Simulation summary

At the TM level, Ge2 O8 Ti1 Zr1 (space group I4̄, tetragonal) (-1.2% biaxial strain in the (001) plane) shows a theoretical smallest direct gap of 3.024 eV. According to HSE, C3 N6 Y2 (space group C2/m, monoclinic) (+2.4% biaxial strain in the (001) plane, other dimensions held) has a theoretical smallest direct gap of 3.819 eV. According to DFT-LDA, Ag2 Cl6 Li1 P1 (space group R3, rhombohedral) has a theoretical smallest direct gap of 2.815 eV. At the PBE0 level, Sr2TeSe2 (space group I4/mmm) shows a theoretical smallest direct gap of 2.776 eV and a median energy of the optical transitions of 5.694 eV. According to r²SCAN, rock-salt CaO (space group Fm-3m) (-2.4% biaxial strain in the (110) plane) has a theoretical smallest direct gap of 4.442 eV. In experiments on unstrained CaO (NaCl structure, Fm-3m), the smallest direct gap is 6.88 eV (2 K, at X). At the PBE0 level, Br2 I1 Pb1 Tl1 (space group Cmc2₁, orthorhombic) (on the lattice of CsPbIBr2) shows a theoretical smallest direct gap of 4.139 eV. At the HSE level, Fe1 S2 (space group Pnnm, orthorhombic) (on the lattice of FeSe2) shows a theoretical smallest direct gap of 2.726 eV. According to HSE06+D3, C2 N4 O4 Se3 (space group C2/c, monoclinic) has a theoretical smallest direct gap of 2.061 eV. At the DD-RSH-CAM level, Mg1 O6 Sc2 Sn1 (space group R3, rhombohedral) shows a theoretical smallest direct gap of 6.690 eV. At the DD-RSH-CAM level, C₄H₄O₂ (space group P2₁, monoclinic) (+3% biaxial strain in the (001) plane) shows a theoretical smallest direct gap of 7.609 eV. At the HSE level, Cu4 S1 Te5 Zr2 (space group Cm, monoclinic) (+3% biaxial strain in the (001) plane) shows a theoretical smallest direct gap of 1.102 eV, an energy relative to the unstrained cell of 11.58 meV/atom and a mean in-plane stress, positive in tension of 2.550 GPa. At the TASK level, Br2 Cl4 Rb2 Te1 (space group I4/mmm, tetragonal) shows a theoretical smallest direct gap of 3.382 eV. At the vdW-DF level, Cl2 F1 La1 (space group R3m, rhombohedral) (at 2 GPa) shows a theoretical smallest direct gap of 3.984 eV. According to HSE, K1 O8 P3 (space group C2/m, monoclinic) has a theoretical smallest direct gap of 7.207 eV and a median energy of the optical transitions of 15.95 eV. At the HSE level, Pb1 S3 Se1 Sn2 Zn1 (space group Cm, monoclinic) shows a theoretical smallest direct gap of 1.000 eV. At the HSE level, C4 Ge3 Si1 (space group P6̄m2, hexagonal) (+1% uniaxial strain along [11-20]) shows a theoretical smallest direct gap of 2.254 eV. According to r²SCAN, Mg8 Se1 Te7 (space group Fmm2, orthorhombic) (+1.5% biaxial strain in the (100) plane, other dimensions held) has a theoretical smallest direct gap of 2.772 eV. According to PBEsol+U, a sheet of CeNI has a theoretical smallest direct gap of 1.282 eV. According to HSE, Ba2 La2 O12 W2 Zn1 (space group R3̄, rhombohedral) has a theoretical smallest direct gap of 4.813 eV. When it is measured, the band gap is 3.75 eV (powder, diffuse reflectance). At the HSE level, Ba3ZrSn2O9 (space group P4/mmm) (at 3 GPa) shows a theoretical smallest direct gap of 3.624 eV. According to r²SCAN, KLiNb2Se6 (space group R3) has a theoretical smallest direct gap of 1.149 eV. At the SG4 level, Ga1 Ge1 K1 O4 (space group I4̄, tetragonal) (-3% uniaxial strain along [110]) shows a theoretical smallest direct gap of 2.181 eV. At the rSCAN level, Br2 Ga1 I1 (space group P6₃/mmc, hexagonal) shows a theoretical smallest direct gap of 1.780 eV. At the B1WC level, Cs2Ca2PAs (space group P4mm) shows a theoretical smallest direct gap of 2.693 eV.